Simulation summary

DFT-PBEsol run on dolomite CaMgC2O6 (space group R-3), (0001)-plane biaxial strain: -1% finished: calculated lowest direct band-gap energy E_dir = 5.410 eV
LDA (VWN) run on AlN (aluminum nitride), [11-20] axis strained uniaxially by +1.5% finished: calculated lowest direct band-gap energy E_dir = 4.082 eV [lab value: unstrained AlN (wurtzite, P63mc): band gap 6.28 eV (300 K)]
DFT (LDA) run on zinc-blende GaAs (space group F-43m), at 3 GPa finished: calculated lowest direct band-gap energy E_dir = 0.427 eV [lab value: GaAs (zincblende, F-43m) at ambient pressure: band gap 1.43 eV]
PBE+D3(BJ) run on cubic BAs (space group F-43m), -3% biaxial strain in the (001) plane finished: calculated lowest direct band-gap energy E_dir = 3.165 eV [lab value: unstrained BAs (zinc blende, F-43m): smallest direct gap 4.12 eV (300 K, spectroscopic ellipsometry)]
GW (G0W0@PBEsol) run on ScAlN2 (scandium aluminum nitride) (space group P4/mmm), [110] axis strained uniaxially by -1% finished: calculated lowest direct band-gap energy E_dir = 1.787 eV
DFT-PBEsol run on Ga2ScInN4 (space group P4mm) finished: calculated lowest direct band-gap energy E_dir = 0.948 eV
optB88-vdW run on YGaN2 (yttrium gallium nitride) (space group P-4m2), under 7.5 GPa pressure finished: calculated lowest direct band-gap energy E_dir = 1.859 eV
SCAN run on AlPS4 (aluminum thiophosphate) (space group I-4) finished: calculated lowest direct band-gap energy E_dir = 3.073 eV
HSE06@PBE run on hexagonal zinc sulphide, wurtzite input cell finished: calculated lowest direct band-gap energy E_dir = 3.467 eV [lab value: band gap 3.91 eV (2H, 2 K, gap at Gamma)]
PBE0 run on ZrSiC2 (space group P3m1), -4.5% biaxial strain in the (0001) plane, other dimensions held finished: calculated lowest direct band-gap energy E_dir = 1.470 eV
DFT-PBE run on beta-lithium antimonide, [110] axis strained uniaxially by -0.8% finished: calculated lowest direct band-gap energy E_dir = 2.485 eV [lab value: Li3Sb (Fm-3m): smallest direct gap 3.1 eV (film, optical)]
DFT-PBEsol run on zinc-blende ZnSe (space group F-43m), +1% biaxial strain in the (111) plane finished: calculated lowest direct band-gap energy E_dir = 1.137 eV [lab value: unstrained ZnSe (F-43m): band gap 2.6 eV (300 K)]
PBE+D3 run on rock-salt CaSe (space group Fm-3m), +2% biaxial strain in the (001) plane, other dimensions held finished: calculated lowest direct band-gap energy E_dir = 3.146 eV [lab value: unstrained CaSe (NaCl structure, Fm-3m): smallest direct gap 4.9 eV (2 K, at X)]
DFT (r2SCAN) run on cubic perovskite cesium calcium fluoride finished: calculated lowest direct band-gap energy E_dir = 8.005 eV
HSE06@PBE run on Na2Te (space group Fm-3m), at 6 GPa finished: calculated lowest direct band-gap energy E_dir = 3.489 eV
PBE0 run on ε-iron monosilicide (space group P213), under 16 GPa pressure (remark: doubtful) finished: calculated lowest direct band-gap energy E_dir = 1.840 eV [lab value: FeSi (cubic FeSi (B20), P213) at ambient pressure: smallest direct gap 0.07 eV (single crystal, 7 K, spectroscopic ellipsometry)]
DFT (LDA) run on 2H-SiGe, +3.6% biaxial strain parallel to (0001), zero out-of-plane strain (remark: doubtful: the gap is so narrow that the bands may be crossed or inverted) finished: calculated lowest direct band-gap energy E_dir = 0.018 eV
DFT (r2SCAN) run on stishovite (SiO2) (space group P42/mnm), at 4 GPa finished: calculated lowest direct band-gap energy E_dir = 6.706 eV [lab value: SiO2 (P42/mnm) at ambient pressure: optical gap 8.75 eV (single crystal, 290 K, optical absorption threshold)]
hybrid DFT (HSE06) run on cubic lithium sulphide finished: calculated lowest direct band-gap energy E_dir = 5.465 eV
hybrid DFT (HSE06) run on CdAs2O6 (space group P-31m), at 1.5 GPa finished: calculated lowest direct band-gap energy E_dir = 4.299 eV
PBE0@PBE run on rock-salt barium sulphide (space group Fm-3m) finished: calculated lowest direct band-gap energy E_dir = 3.867 eV [lab value: smallest direct gap 3.94 eV (NaCl type, single crystal, 2 K, direct gap at X point)]
DFT-PBEsol run on CaCdC2O6 (space group R-3) finished: calculated lowest direct band-gap energy E_dir = 4.335 eV
GW (G0W0@PBEsol) run on niningerite (magnesium sulphide), [110] axis strained uniaxially by -3% finished: calculated lowest direct band-gap energy E_dir = 5.126 eV
HSE06@PBE run on hawleyite (cadmium sulphide) finished: calculated lowest direct band-gap energy E_dir = 2.038 eV [lab value: band gap 2.4 eV (sphalerite)]
HSE03 run on AlAs (aluminum arsenide), (111)-plane biaxial strain: -0.8% finished: calculated lowest direct band-gap energy E_dir = 2.713 eV [lab value: unstrained AlAs (zincblende, F-43m): smallest direct gap 3.0 eV]
DFT (LDA) run on B1 barium monoxide finished: calculated lowest direct band-gap energy E_dir = 1.732 eV [lab value: smallest direct gap 3.98 eV (NaCl type, single crystal, 2 K, direct gap at X point)]
hybrid DFT (HSE06) run on AlBNAs (space group R3m), -1% uniaxial strain along [0001] finished: calculated lowest direct band-gap energy E_dir = 1.596 eV
DFT (r2SCAN) run on ScInN2 (scandium indium nitride) (space group P3m1), (0001)-plane biaxial strain: +1.2% finished: calculated lowest direct band-gap energy E_dir = 1.823 eV
PBE0 run on 2H-silicon carbide (space group P63mc), (11-20)-plane biaxial strain: +1.6% finished: calculated lowest direct band-gap energy E_dir = 5.782 eV [lab value: unstrained SiC (3C, F-43m): smallest direct gap 6.0 eV (298 K)]
HSE06@PBE run on MgZn2SSe2 (space group I-4m2) finished: calculated lowest direct band-gap energy E_dir = 2.993 eV
DFT-PBEsol run on CuAu-ordered Ga2PAs (space group P-4m2), +2.25% biaxial strain in the (001) plane, other dimensions held finished: calculated lowest direct band-gap energy E_dir = 0.665 eV [lab value: GaP0.5As0.5 (alloy, F-43m): smallest direct gap 2.04 eV (polycrystal, 1e+17 carriers per cm³, 300 K, electroreflectance)]
AM05 run on CdMg2S3 (cadmium magnesium sulfide) (space group I-4m2) finished: calculated lowest direct band-gap energy E_dir = 2.433 eV